Fe2(C2O4)(HPO4)2·2H2O (space group P-1, triclinic) by the RPA on the spins' coupling (on r2SCAN+U's orbitals) => RPA energy gain of ferromagnetic over antiparallel alignment -8 meV per magnetic atom
Y-Os compound YOs2 (space group Fd-3m, cubic) by DFT (r2SCAN) => calculated electronic band gap 0.00 eV; vs measured: YOs2 (P63/mmc): band gap = 0 eV (a metal, no gap)
ordered Ga0.5Al0.5N (space group Pmc2_1, orthorhombic) by AFQMC on cohesion (with the RPA's size correction) => atomisation energy per atom calculated with AFQMC 5.22 eV/atom, proportion of the cohesion energy arising from correlation effects 39 %
boron subarsenide (B6As) (space group R-3m, rhombohedral) by r2SCAN, quasi-harmonic to first order => average linear CTE at 300 K (r2SCAN) 3.2 ×10⁻⁶ K⁻¹, linear thermal expansivity α averaged from 300 K to 1000 K using the r2SCAN meta-GGA 5.6 ×10⁻⁶ K⁻¹, mode-averaged Grüneisen parameter at 300 K calculated with the r²SCAN functional 0.80, (∂P/∂T)_V at 300 K (r2SCAN) 1.77 MPa/K; vs measured: linear thermal expansion coefficient = 5.1 10⁻⁶/K (298 to 1280 K, synchrotron X-ray powder diffraction)